First-principles data

1. InZr6Si in P-6m2, no. 187: SCAN reflectance R at λ = 589 nm 56.29 %, refractive index at 589 nm 3.224, absorption index k at 589 nm 3.415, refractive index at 193 nm 1.466, absorption index k at 193 nm 2.446
2. SbN9 in R-3, no. 148, at 1 GPa: HSE06+D3 a-axis lattice constant 7.107 Å, unit-cell parameter c 19.38 Å, density 2.913 g/cm³, average nearest-neighbour interatomic distance 1.260 Å, minimum distance from Sb to its nearest neighbors 2.146 Å, longest Sb–neighbour distance in the first coordination sphere 2.146 Å
3. Ga3Se2S in P3m1, +1.5% biaxial strain in the (0001) plane: HSE06+D3 average volume per atom 24.5 Å^3/atom
4. C4H4FN3O in P2_1/c, no. 14, at 4 GPa: r2SCAN+D3(BJ) harmonic mean of the directional hole effective masses 3.841 m_0
5. CdAl4Sb4Se in R3m: HSE06 heat of formation -0.39 eV per atom
6. CaNaP in F-43m, no. 216: LDA heat of formation -0.87 eV per atom
7. Al2ScLaO6 in P-3m1, no. 164, +0.5% uniaxial strain along [11-20]: HSE06 calculated energy gap 5.04 eV
8. CdCoAl4O8 in F-43m: r2SCAN average volume per atom 10.0 Å^3/atom
9. HfSn2Se5S in Cm, no. 8: HSE06+D3(BJ) calculated minimum direct band gap 1.372 eV
10. Zn3Mg3Se5Te in P3m1, no. 156: PBEsol heat of formation -0.87 eV per atom
11. Rb2CuBr7 in I4/mmm: PET-MAD-S 1.6 (machine-learned potential) average volume per atom 34.1 Å^3/atom
12. Ba4NiBiO8 in Cmmm: TM density of states within about 0.4 eV of the Fermi energy 0.153 states/eV per atom
13. HfTi3Se8 in C2/m: GFN1-xTB (tight binding) (remark: doubtful: it relaxed to a cell whose proportions differ from the given one's by over 8%) average volume per atom 20.4 Å^3/atom
14. carbon disulfide in Pa-3, no. 205: rev-vdW-DF2 calculated minimum direct band gap 3.123 eV
15. NiPtFeMn in Pmmm, no. 47: WC density of states within about 0.4 eV of the Fermi energy 0.834 states/eV per atom, maximum local spin moment 3.251 μB
16. Nb2LiKO6 in Amm2, no. 38: MS0 average volume per atom 12.8 Å^3/atom
17. PbMgBa6O2 in Fm-3m, no. 225, +2% biaxial strain in the (001) plane: LDA density of states within about 0.2 eV of the Fermi energy 0.980 states/eV per atom, ΔE vs. the undeformed cell 4.513 meV/atom, mean in-plane stress σ∥ (positive = tensile) 1.100 GPa
18. ReRb2CsO4 in I-4, no. 82: B1WC calculated energy gap 3.26 eV
19. HgAsN in P3m1, no. 156: r2SCAN average volume per atom 18.5 Å^3/atom
20. C8H6O4S2W in P-1, no. 2, at 3 GPa: rVV10 (remark: doubtful: the cell isn't fully relaxed) average volume per atom 11.3 Å^3/atom [experiment: C8H6O4S2W (P-1) at ambient pressure: volume 13.60 Å³/atom (100 K, diffraction)]
21. Zr2S3Se in C2/m, no. 12: rev-vdW-DF2 average volume per atom 23.8 Å^3/atom
22. HfZrSi2 in P4/mmm, +3% uniaxial strain along [100]: r2SCAN frequency of the lowest Γ-point optical mode (negative values denote imaginary frequencies) 96.36 1/cm
23. YCuSTe in P21/c, +1.5% shear strain between [010] and [100]: PBEsol me* 0.32 m_0
24. Mg5Y3 in I4/mmm: MACE-MPA-0 (machine-learned potential) elastic tensor component C44 40.29 GPa, Poisson's ratio from the Hill-averaged bulk and shear moduli 0.257, longitudinal sound velocity vl (polycrystalline) 4.923 km s⁻¹, S-wave velocity of the polycrystalline material 2.814 km s⁻¹, elastic Debye temperature θD 313.6 K
25. Zn2PdIr2FeTi2 in P-4m2, no. 115: PET-OMat-S (machine-learned potential) heat of formation -0.56 eV per atom
26. AlCuTi2 in Pmmm, no. 47, -1.5% biaxial strain in the (001) plane: r2SCAN a-axis lattice constant 2.827 Å, b-axis length 3.883 Å, unit-cell parameter c 10.75 Å, density 5.239 g/cm³, average nearest-neighbour interatomic distance 2.615 Å, minimum distance from Al to its nearest neighbors 2.657 Å
27. Zn6Au2CuTa3 in Cmmm, no. 65: TM (remark: doubtful: the cell isn't fully relaxed) average volume per atom 15.0 Å^3/atom
28. RbCuInF6 in P312: r2SCAN average volume per atom 17.6 Å^3/atom
29. NiNb7 in R-3m, no. 166: SevenNet-l3i5 (machine-learned potential) Hill-averaged shear modulus GH 27.43 GPa, E_Hill 78.23 GPa, elastic tensor component C11 204.4 GPa, elastic tensor component C12 154.3 GPa, elastic tensor component C13 164.2 GPa, elastic tensor component C33 213.2 GPa
30. LiPd2Zn in Fm-3m: r2SCAN density of states within about 0.2 eV of the Fermi energy 0.166 states/eV per atom, ⟨vF⟩ 10.86 10⁵ m/s
31. Ta7Ni6 in R-3m: MACE-MPA-0 (machine-learned potential) Hill-averaged shear modulus GH 80.42 GPa, E_Hill 214.7 GPa, elastic tensor component C11 335.2 GPa, elastic tensor component C12 161.3 GPa, elastic tensor component C13 151.8 GPa, elastic tensor component C33 345.8 GPa
32. CdMg2I6 in C2/m, no. 12: GLLB-SC calculated energy gap 3.92 eV